First-principles data

Compound, Space group, measured, Functional, Remark, ω_max(Γ) [cm-1]
AgSbO3, Fd-3m, -, r²SCAN, without LO-TO splitting, 818
SrTi2O5 (strontium titanium oxide), Cmcm, -, r²SCAN, without LO-TO splitting, 728
BaAu2O4 (barium gold oxide), I4_1/a, -, r2SCANh, without LO-TO splitting, 653
chalcopyrite-type ZnGeP2, -, highest zone-centre phonon 399 cm⁻¹ (optical phonon spectroscopy), r2SCANh, without LO-TO splitting, 402
Ca3LaSb3 (calcium lanthanum antimonide), P2_13, -, HSEsol, without LO-TO splitting, 195
GdB3O6, P-1, -, r²SCAN, without LO-TO splitting, 1533
LiSr2Al(CN2)4, Pban, -, r2SCANh, without LO-TO splitting, 2272
La2Ag2Ti3O10, I4/mmm, -, r²SCAN, without LO-TO splitting, 866
InTaO3 (indium tantalum oxide), R3m, -, r2SCANh, without LO-TO splitting, 550
CaWO4 (calcium tungsten oxide), I4_1/amd, "CaWO4 (scheelite, I41/a): highest zone-centre phonon 912 cm⁻¹ (single crystal, Raman, Ag mode)", r2SCAN0, without LO-TO splitting, 1019
YMg5Al9C10 (yttrium magnesium aluminum carbide), Cm, -, r2SCANh, without LO-TO splitting, 804
Na3(CN2)(N3), Pm-3m, -, r²SCAN, without LO-TO splitting, 2107
La4Ti3O12 (lanthanum titanium oxide), P31c, -, r2SCANh, without LO-TO splitting, 777
PuWO6 (plutonium tungsten oxide), R-3, -, r2SCAN+U, without LO-TO splitting, 912
Ge2Si, P43212, -, r2SCANh, without LO-TO splitting, 413
NaAu3Ga4S8, C2, -, r2SCANh, without LO-TO splitting, 409